Calculated properties

GGA-PBE gives rhombohedral lanthanum iron oxide (R3̄c) (magnetic moments reversed on every other (0001) plane) a highest spin moment of any atom of 3.731 Bohr magnetons and a ΔE relative to the FM-initialized calculation of -126.0 meV per Fe atom. Experimentally, LaFeO3 (orthorhombic perovskite, Pnma) has an ordered moment of 3.9 μB (for Fe).
MS2 predicts that white tin (elemental tin) (uniaxially strained by -0.8% along [110]) has a density of states within about 0.2 eV of the Fermi energy of 0.490 states/eV per atom and a mean Fermi speed of 12.58 10⁵ m/s.
PBEsol+D3(BJ) gives LiCuS (F-43m) (at 12 GPa) an average volume per atom of 11.8 Å3/atom.
GGA-PBE gives TiNbRu4Al2 (Pmm2) a density of states within about 0.2 eV of the Fermi energy of 0.705 states/eV per atom.
GGA-PBEsol predicts that cubic lanthanum aluminium oxide (Pm3̄m) (cell parameters taken from YAlO₃) has an average distance from each atom to its closest neighbor of 1.991 Å and a ⟨d⟩ from the La site to its 12 NNs of 2.600 Å.
GGA-PBE gives GeS (R3m) (remark: doubtful) a unit cell dimension c of 10.05 Å.
GGA-PBE predicts that orthorhombic V₅Fe₅Si₆ (Amm2) has a ΔHf of -0.48 eV per atom.
LDA gives orthorhombic AgSn₈Sb (C222) (remark: doubtful) a density of states within about 0.2 eV of the Fermi energy of 0.521 states/eV per atom.
PET-OMat-S+D3(BJ) (machine-learned potential) gives beta-quartz silicon(IV) oxide (-3% biaxial strain parallel to (0001)) an energy relative to the unstrained structure of 10.73 meV/atom and a half-trace of the in-plane stress tensor (compression negative) of -4.098 GPa.
LDA gives orthorhombic VSi (Cmmm) a density of 5.299 g cm⁻³, an average distance from each atom to its closest neighbor of 2.447 Å, a length of lattice vector a of 3.207 Å, a b of 4.178 Å, a unit cell dimension c of 3.696 Å and a ⟨d⟩ from the V site to its 12 NNs of 2.623 Å.
GLLB-SC predicts that monoclinic Cd₄SiS₆ (Cc) ([010], [001] shear strain component = +4.5%) has a harmonic mean of the directional hole effective masses of 1.028 m_0.
GGA-PBEsol gives tetragonal Pb₃Ti₂SnO₉ (P4mm) (+1.5% biaxial strain parallel to (001)) a length of lattice vector a of 4.002 Å, a unit cell dimension c of 12.10 Å, a density of 8.402 g cm⁻³, an average distance from each atom to its closest neighbor of 2.066 Å, a shortest Sn–neighbor distance in the first coordination shell of 2.000 Å and a maximum first-shell bond length around tin of 2.033 Å.
GGA-PBE predicts that orthorhombic Ir₂Pd₃ (Immm) ([001], [100] shear strain component = +3.6%) has a calculated band-gap energy of 0.00 eV.
LDA predicts that trigonal CaAlSiH (P3m1) has a calculated lowest direct band-gap energy E_dir of 1.192 eV.
r²SCAN gives hexagonal dinickel germanide (P6₃/mmc) (pressure: 6 GPa) a length of lattice vector a of 3.947 Å, a unit cell dimension c of 4.975 Å, a density of 9.400 g cm⁻³, an average distance from each atom to its closest neighbor of 2.349 Å, a shortest Ni–neighbor distance in the first coordination shell of 2.279 Å and a maximum first-shell bond length around nickel of 2.596 Å. Experiment gives Ni2Ge (NiAs type, P63/mmc) at ambient pressure a = 3.95, c = 5.04 Å.
r2SCAN+D3(BJ) predicts that trigonal ordered In₀.₂₅Ga₀.₇₅S (P3m1) (remark: doubtful) has a CBM effective mass of 0.54 m_0.
EAM (force field) predicts that purple plague (Al₂Au) has an average volume per atom of 19.9 Å3/atom. Experiment gives Al2Au (Fm-3m) a volume of 18.00 Å³/atom (diffraction).
PBE+U predicts that trigonal MgCd₂Zn₃Se₆ (P31m) (uniaxially strained by -1.2% along [11̄00]) has a CBM effective mass of 0.13 m_0.
GGA-PBEsol gives hexagonal aluminium monoxycarbide (P6̄m2) (pressure: 6 GPa) a calculated band-gap energy of 1.95 eV.
GGA-PBE predicts that chalcopyrite silver selenogallate (I4̄2d) has a calculated band-gap energy of 0.21 eV. Experiment gives AgGaSe2 (I-42d) a band gap of 1.8 eV (chalcopyrite, 298 K).
MS2 gives tetragonal MgAg₂SiS₄ (I4̄) a CBM effective mass of 0.25 m_0.
PET-OMat-S (machine-learned potential) gives tetragonal ordered Hg₀.₂Mg₀.₈Te (I4̄) an average volume per atom of 35.0 Å3/atom.
LDA predicts that NaCl-type gallium(III) antimonide has a density of states within about 0.2 eV of the Fermi energy of 0.552 states/eV per atom and a mean Fermi speed of 11.85 10⁵ m/s.
MACE-MPA-0+D3(BJ) (machine-learned potential) gives monoclinic SnGeSiN₄ (P2₁/m) (-3% biaxial (001) strain at constant perpendicular cell length) an energy relative to the unstrained structure of 28.51 meV/atom and a half-trace of the in-plane stress tensor (compression negative) of -12.30 GPa.